First-principles data

At the v2-sregTM level, gold on the rhodium site (Au(Rh)) (14-fold site) in Pt3RhSc3 [#148] (1/4 substitution) shows a density of states N(E) averaged over approximately EF ± 0.4 eV of 0.506 states/eV per atom.
According to HISS, Al5NbTi4 [#8] has a density of states N(E) averaged over approximately EF ± 0.4 eV of 0.482 states/eV per atom.
At the DFT-HSE06 level, the (010) surface of InGa2AlO6 [C2/c] (9.0 Å film) shows an E_vac − E_CBM of 4.78 eV.
At the HSE06+D3(BJ) level, WSeS [Cm] shows a calculated band-gap energy of 1.56 eV. When WSeS (P3m1) is measured, the optical gap is 1.84 eV (film, 1 layer, photoluminescence band centre).
At the DFT-HSE06 level, niobium on the cobalt site (Nb(Co)) (6-fold site) in Co7Hf4Ge6 [#229] (1/14 substitution) shows a density of states N(E) averaged over approximately EF ± 0.4 eV of 0.303 states/eV per atom.
At the DFT-r2SCAN level, a sheet of LiInI4O12 shows a lattice constant a of 4.845 Å, a cell parameter along the b axis of 6.512 Å and a geometric thickness (center to center of the outermost atoms) of 7.026 Å.
At the HISS+SOC level, the double perovskite TaYSr2O6(010) surface (8.8 Å thick) (remark: doubtful: it includes the strain energy of another functional's geometry) shows a specific surface energy of 1.29 J/m^2.
At the DFT-PBEsol level, the Mn2LaGeSi(100) surface [#107] (6.0 Å thick) shows a specific surface energy of 1.83 J/m^2.
According to DFT-PBEsol, boron on the beryllium site (B(Be)) in BeLi2SiTe4 [#82] (1/4 substitution) has a substitution energy of 2.67 eV.
At the BEEF-vdW level, Al3Sc2Ge2 [#12] shows a density of states N(E) averaged over approximately EF ± 0.4 eV of 0.327 states/eV per atom.
At the DFT-PBEsol level, tantalum on the yttrium site (Ta(Y)) in HfSc4Y [#38] (1/6 substitution) shows a substitution energy of 0.61 eV.
According to r2SCAN+rVV10, a neutral Ti-on-Pb antisite (site 2 of 3) in Pb3Zr2TiO9 [P3m1] (30-atom cell) has a cell spin magnetic moment of 2 Bohr magnetons and a maximum local spin moment of 1.045 Bohr magnetons.
According to PET-OMat-S (machine-learned potential), aluminum on the zinc site (Al(Zn)) in ZnRuTi2 [#123] (1/8 substitution) has a substitution energy of -0.25 eV.
According to AM05, the neutral copper interstitial (Cu(i)) in cubic BiK3 (32-site supercell) (remark: doubtful) has a cell spin magnetic moment of 0.001 Bohr magnetons and a maximum local spin moment of 0.000 Bohr magnetons.
At the DFT-PBEsol level, BaAu2AlSn [P4/nmm] shows a mean atomic volume of 23.7 Å^3/atom.
According to MACE-MPA-0 (machine-learned potential), Au3PdHf2 [#99] has a ΔHf of -0.68 eV atom⁻¹.
At the DFT-r2SCAN level, a neutral Ni vacancy (next to 8 Al, 1 Co and 5 Ni) in Ru2CoNi3Al6 [P4mm] (48-atom cell, from the pure elements) shows an E_f of 1.48 eV.
At the HISS+SOC level, the (11-20) surface of Ga2Al2P3As [P3m1] (5.8 Å film) shows an E_vac − E_CBM of 4.29 eV.
According to HISS, the Cu3Mg2P(10-10) surface [#194] (8.6 Å thick) (remark: doubtful: the k-mesh, or the interpolation on it, may be too coarse) has a WF of 3.79 eV.
At the rMS-RPBEl level, the Al3PtTi2(010) surface [#65] (12.0 Å thick) shows a density of states N(E) averaged over approximately EF ± 0.2 eV of 0.772 states/eV per atom.
According to HSE06+D3(BJ), lead on the vanadium site (Pb(V)) (site 2 of 2) in MoTiV2S8 [#25] (1/4 substitution) has a substitution energy of 5.99 eV.
At the AM05 level, Si substituting for Al (site 6 of 6) in CoCu3Al6 [P3m1] (1 in 18) (remark: doubtful: it includes the strain energy of another functional's geometry) shows a substitution energy of 0.63 eV.
At the MS-PBEl level, BiGaBa6Sb [#174] (remark: doubtful: it includes the strain energy of another functional's geometry) shows a ΔHf of -0.65 eV atom⁻¹.
According to r2SCAN+rVV10, tantalum on the vanadium site (Ta(V)) in α-V2O5 (1/8 substitution) (remark: doubtful: it includes the strain energy of another functional's geometry) has a substitution energy of -1.64 eV.
At the TM level, Ru5NbSi4 [#123] (remark: doubtful: it includes the strain energy of another functional's geometry) shows a ΔHf of -0.71 eV atom⁻¹.
At the DFT-PBEsol level, a neutral S vacancy in HgZnSSe [R3m] (28-atom cell, from the pure elements) shows an E_f of 1.74 eV.
At the DFT-PBEsol level, the neutral gallium vacancy (V(Ga)) (next to 4 P) in Ga8P3As3Sb2 [#38] (32-atom supercell, referenced to the pure elements) (remark: doubtful) shows an E_f of 3.49 eV.
According to DFT-HSE06, the (11-20) surface of CrAlF6 [R-3] (12.4 Å film) has an average nearest-neighbor distance ⟨dNN⟩ of 1.787 Å, a film thickness (nucleus to nucleus) of 13.04 Å and a minimum interatomic distance of 1.644 Å.
At the DFT-PBEsol level, Ba2Au6SiGe [P4mm] shows a mean atomic volume of 22.7 Å^3/atom.
According to DFT-r2SCAN, the (100) surface of MnGe4Se5 [I4] (8.7 Å film) has an E_vac − E_CBM of 3.46 eV.
According to HISS, CoFe3Mn [#44] has a density of states N(E) averaged over approximately EF ± 0.2 eV of 0.216 states/eV per atom, a spin polarization near EF of -14.46 % and a maximum local spin moment of 3.697 Bohr magnetons.
According to v2-sregTM, PdTiMg [#129] has a density of states N(E) averaged over approximately EF ± 0.4 eV of 0.614 states/eV per atom.